Mn2FeCl6 (space group P42/mnm) by r2SCAN+U+rVV10 -> energy of the lowest non-ferromagnetic order relative to the ferromagnetic state -36 meV per magnetic atom
Hf<sub>2</sub>N<sub>2</sub>U (space group R-3m) by r2SCAN -> magnetization M 0.00 μB/atom
KNb<sub>3</sub>O<sub>10</sub>Ra<sub>2</sub> (space group Cmcm) by HSE06 -> magnetization M 0.00 μB/atom
CoLaSi (space group I4<sub>1</sub>md) by r2SCAN -> D<sub>calc</sub> 6.00 g/cm^3, energy above the convex hull of competing phases 152 meV/atom, atomisation energy per atom 4.93 eV/atom, Fermi-level density of states 0.61 per eV per atom
H<sub>6</sub>Li<sub>3</sub>Mn (space group R-3) by r2SCAN -> magnetization M 0.00 μB/atom
Mn2CoRhP2 (space group P21/m) by PBE -> magnetization M 1.01 μB/atom
CsF<sub>7</sub>Y<sub>2</sub> (space group Cmmm) by HSE06 -> volume 17.9 Å3/atom
BaIr<sub>2</sub>Si<sub>2</sub> (space group P2<sub>1</sub>/c) by r2SCAN+rVV10 -> magnetization M 0.00 μB/atom
cupric molybdate (CuMoO<sub>4</sub>) (space group P4<sub>2</sub>/m) by HSE06 -> calculated minimum direct energy gap 3.80 eV
K3Nb3Si2O13 (space group P-62m) by r2SCAN+rVV10 -> ΔH<sub>f</sub> -2.90 eV/atom
F<sub>4</sub>LiV (space group I4<sub>1</sub>md) by HSE06 -> calculated minimum direct energy gap 3.41 eV
LSO (lutetium monosilicate) by r2SCAN -> calculated E<sub>gap</sub> 5.03 eV [expt.: optical gap 6.6 eV (8 K)]
cubic perovskite potassium magnesium hydride by DD-RSH-CAM -> calculated DD-RSH-CAM direct–fundamental gap difference E<sub>g</sub>,dir − E<sub>g</sub> 2.39 eV
RbNaEuNbO5 (space group P4/nmm) by PBEsol -> f-electron excitation energy to the unoccupied bands in the Hubbard-I approximation 8.4 eV
B<sub>6</sub>CLi (space group Amm2) by PBE -> magnetization M 0.00 μB/atom
H<sub>6</sub>K<sub>4</sub>Mg (space group R-3c) by DD-RSH-CAM -> calculated E<sub>gap</sub> 5.48 eV